Compound & Symmetry & Case & Theory & V/N [Å3/atom] & observed \\
\hline
HfTi$_3$Si$_4$ (hafnium titanium silicide) & Pm, No. 6 & under uniaxial strain of -2.4% in the [001] direction & MACE-MPA-0 (machine-learned potential) & 15 & - \\
HgMg$_5$STe$_5$ & Cm, No. 8 & - & PET-OMat-S (machine-learned potential) & 33 & - \\
alpha-potassium tetrahydroborate & F$\bar{4}$3m, No. 216 & - & DFT (PBE) & 13 & KBH4 (P42/nmc): volume = 12.01 Å³/atom (diffraction) \\
stannite CdCu$_2$SiTe$_4$ & I$\bar{4}$2m, No. 121 & P = 8 GPa & DFT (PBEsol) & 24 & - \\
Al$_2$GaPAs$_2$ & P3m1, No. 156 & - & TPSS & 22 & - \\
LaRu$_2$Ge$_2$ (lanthanum ruthenium germanide) & I4/mmm, No. 139 & - & MACE-MPA-0 (machine-learned potential) & 19 & - \\
GeSi$_2$O$_6$ & C2, No. 5 & - & DFT (r2SCAN) & 13 & - \\
TaCr$_3$Si$_4$ (tantalum chromium silicide) & R3, No. 146 & under uniaxial strain of +2% in the [0001] direction & revPBE & 13 & - \\
Ag & Fm-3m & - & DFT (r2SCAN) & 17 & volume = 17.05 Å³/atom (293 K, diffraction) \\
FeNbS$_4$ (iron niobium sulfide) & P$\bar{6}$m2, No. 187 & - & rev-vdW-DF2 & 18 & - \\
SiGe$_5$Sb$_8$ & Pm, No. 6 & - & DFT (PBEsol) & 30 & - \\
Sr$_2$SnZrO$_6$ (strontium tin zirconium oxide) & Fm$\bar{3}$m, No. 225 & - & SevenNet-0+D3(BJ) (machine-learned potential) & 14 & - \\